Calculated properties

Q: What does PBE0 give for a neutral Na antisite on the La site in La1 Na1 O6 Zr2 (Imm2, no. 44) (40 atoms/cell)?
A: The computed largest gap near EF is 4.408 eV, the computed E_LUMO − E_HOMO is 1.477 eV, the net μ_spin per cell is 2 μB and the highest spin moment of any atom is 0.671 μB.

Q: What does GGA-PBEsol give for Co1 Ni1 Si2 (Pmc21, no. 26)?
A: The unit-cell parameter a is 3.117 Å, the b is 5.741 Å and the cell length c is 5.181 Å.

Q: What does PET-OMat-S (machine-learned potential) give for the (100) surface plane of Ga1 Mn1 Ni2 (I4/mmm, no. 139) (film 3.8 angstroms in thickness)?
A: The surface energy γ is 1.7 J m-2.

Q: What does GGA-PBEsol give for the (11-20) surface plane of C2 Ga1 V1 (R3m, no. 160) (film 6.5 angstroms in thickness)?
A: The nearest-neighbor distance averaged over all atoms is 1.875 Å, the slab thickness between the outermost nuclei is 5.110 Å and the shortest interatomic distance is 1.778 Å.

Q: What does HSE06@PBE give for a sheet of WMoSe4 (Pmma) (4 layers)?
A: The computed lowest direct band-gap energy E_dir is 1.621 eV.
Measurements on bulk WMoSe4 (alloy, P63/mmc) find a smallest direct gap of 1.56 eV (optical absorption at room temperature).

Q: What does HSE06@PBE give for a sheet of PbSnO2 (P4mm) (1 layer)?
A: The computed band gap is 3.5 eV.

Task: estimate the GGA-PBEsol result for the (11-20) surface plane of Mg3 S1 Te2 (P-3m1, no. 164) (film 4.0 angstroms in thickness).
Answer: ionization energy 5.1 eV

Task: estimate the r2SCAN+rVV10 result for a (110) thin film of Ba1 Te1 (thickness ≈ 10 Å).
Answer: conduction band minimum below the vacuum level 2.4 eV